At the DFT (PBEsol) level, FeSc3Y3Sb2 (space group Amm2, #38) shows a computed E_gap of 0.00 eV. According to HSE06@PBE, 1T-hafnium disulfide has a computed E_gap of 1.73 eV. As measured, it has a band gap of 2.0 eV (1T layered). At the rev-vdW-DF2 level, MoTaS4 (space group P-6m2, #187) (P = 0.5 GPa) shows a computed E_gap of 0.00 eV. At the DFT (LDA) level, VWNb2O8 (space group Cmm2, #35) (-4.5% biaxial strain parallel to (001), zero out-of-plane strain) shows a computed E_gap of 0.00 eV. At the DFT (LDA) level, an ultrathin sheet of ZrYCl2 (isotropic in-plane strain of +2.4%) shows a computed E_gap of 0.00 eV. According to GW (G0W0@PBE), AlGa3As4 (space group Amm2, #38) has a computed E_gap of 1.41 eV. Measurements on Ga0.75Al0.25As (alloy, F-43m) find a band gap of 1.81 eV (film, 300 K, direct, reflectivity). According to hybrid DFT (HSE06), a sheet of CuCl has a computed E_gap of 3.27 eV. According to HSE06@PBE, Mo4SSeTe6 (space group Pm) (+0.75% uniaxial strain along [010]) has a computed E_gap of 1.02 eV. According to WC, monoclinic ZrO2 (space group P21/c) (-2.25% biaxial strain in the (010) plane, other dimensions held) has a computed E_gap of 3.81 eV. As measured, unstrained ZrO2 (monoclinic, P21/c) has a band gap of 5.83 eV (direct). At the HSE06@PBE level, Bi2O2Se (space group I4/mmm) (+1.5% uniaxial strain along [001]) shows a computed E_gap of 1.24 eV. At the DFT (PBE) level, Hg2SeTe (space group Pmc21) (on the lattice of Pb2SeTe) shows a computed E_gap of 0.00 eV. At the DFT (PBEsol) level, L12-ordered Au3Cu shows a computed E_gap of 0.00 eV. In experiments on it, the band gap is 0 eV (ordered L1_2, metallic, no gap). At the hybrid DFT (HSE06) level, chalcopyrite AGSe (space group I-42d, #122) shows a computed E_gap of 1.23 eV. Measurements on AgGaSe2 (I-42d) find a band gap of 1.7 eV (optical absorption edge). At the DFT (LDA) level, CdHgTe2 (space group P-4m2, #115) (at the lattice parameters of HgZnTe2) shows a computed E_gap of 0.27 eV. At the HSE06@PBE level, Al2YLaO6 (space group R32, #155) (uniaxially strained by -3% along [0001]) shows a computed E_gap of 6.64 eV. At the DFT (PBEsol) level, YNbO4 (yttrium niobate) (space group P21, #4) (under uniaxial strain of +2.25% in the [001] direction, other dimensions fixed) shows a computed E_gap of 2.78 eV. When unstrained YNbO4 (monoclinic fergusonite, C2/c) is measured, the band gap is 4.55 eV (powder, UV-vis diffuse reflectance). At the DFT (LDA) level, TaBiBa2O6 (space group P4/mmm, #123) (P = 6 GPa) shows a computed E_gap of 0.00 eV. In experiments on TaBiBa2O6 (R-3), the band gap is 3.2 eV (film, 40 nm, optical absorption). According to revTPSS, Ge3Si3N8 (space group R3, #146) (uniaxially strained by -3.6% along [0001]) has a computed E_gap of 3.04 eV. At the DFT (LDA) level, Pt9Re (space group P-6m2, #187) (P = 3 GPa) shows a computed E_gap of 0.00 eV. According to vdW-DF-cx, Nb4Ta (space group Fmmm, #69) has a computed E_gap of 0.00 eV. At the DFT (PBE) level, HfSiO4 (hafnium silicate) (space group R-3m, #166) (biaxially strained by -1.5% in the (0001) plane) shows a computed E_gap of 4.70 eV. Experimentally, unstrained HfSiO4 (amorphous) has a band gap of 6.0 eV. According to HSEsol, TiMg4N4 (space group P-43m, #215) has a computed E_gap of 3.38 eV. According to hybrid DFT (HSE06), KLaZr2Se6 (space group P4/mmm) (at 3 GPa) (remark: doubtful: the step to a band edge, which was taken from another method's bands, may not hold here) has a computed E_gap of 0.34 eV. According to DFT (PBE), GaIn3Cd2O8 (space group R-3m, #166) (biaxially strained by +0.8% in the (0001) plane) has a computed E_gap of 0.93 eV. At the hybrid DFT (HSE06) level, CoF2 (cobalt fluoride) (space group P42/mnm, #136) shows a computed E_gap of 5.02 eV. According to DFT (PBEsol), Hf2SiN4 (space group Imma, #74) has a computed E_gap of 0.98 eV. At the GLLB-SC level, W2SeTe3 (space group P3m1) (P3m1 order with 7% unlike pairs) shows a computed E_gap of 1.17 eV. According to DFT (LDA), CoCaO2 (space group P4/mmm, #123) (uniaxially strained by +1.6% along [100]) has a computed E_gap of 0.00 eV. At the hybrid DFT (HSE06) level, ZrWAg2S4 (space group P3m1) (at 0.5 GPa) shows a computed E_gap of 0.00 eV. According to MS2, LuAlO3 (LuAP) (space group I4/mcm, #140) has a computed E_gap of 4.25 eV. According to SCAN, TaSi2C3 (space group P3m1) has a computed E_gap of 0.00 eV. At the HSE03 level, AlCuC2O6 (space group R-3, #148) (biaxially strained by -0.75% in the (0001) plane) shows a computed E_gap of 3.12 eV.